Al2CO (space group R-3m, No. 166) by HSE -> formation energy -1.21 eV/atom
BaMo4P3 (space group P4/mmm, No. 123) by GGA-PBE -> formation energy -0.40 eV/atom
NiBe3 (space group Pm-3m, No. 221) by GGA-PBE -> formation energy -0.26 eV/atom
K4Na5Lu9O18 (space group C2/m, No. 12) by r²SCAN -> formation energy -3.02 eV/atom
LiOCN (space group R3m, No. 160) by r²SCAN -> formation energy -1.07 eV/atom
CaMgSi (space group Pnma, No. 62) by r²SCAN -> formation energy -0.50 eV/atom
BaAu (space group P-6m2, No. 187) by GGA-PBE -> formation energy -0.62 eV/atom
TaCoGe (space group F-43m) by r2SCAN+rVV10 -> formation energy -0.48 eV/atom
FeBe3 (space group Pm-3m), no spin by GGA-PBE -> formation energy -0.15 eV/atom
SrZr2TeS3 (space group I4/mmm) by r2SCAN+rVV10 -> formation energy -1.87 eV/atom
HfZrGe2 (space group Pmn21) by r²SCAN -> formation energy -0.79 eV/atom
LaPtInSn2 (space group P4/nmm, No. 129) by GGA-PBEsol -> formation energy -0.66 eV/atom
1T-PtTe2 by optB86b-vdW -> formation energy -0.38 eV/atom [measured: formation enthalpy -81 kJ/mol (powder, 298.15 K, calorimetry)]
AgTi2S4 (space group P3m1, No. 156) by vdW-DF-cx -> formation energy -1.13 eV/atom
ordered Ga0.9375Al0.0625O2H (space group Pm, No. 6) by r²SCAN -> formation energy -1.77 eV/atom
GdNiGe (space group Pnma) by r²SCAN -> formation energy -0.76 eV/atom